Calculated properties

DFT-HSE06 run on alpha-TeO2 [P41212] finished: computed minimum vertical gap between the valence and conduction bands = 4.25 eV; vs observed: smallest direct gap 3.79 eV (alpha-TeO2 (paratellurite), powder, diffuse reflectance spectroscopy)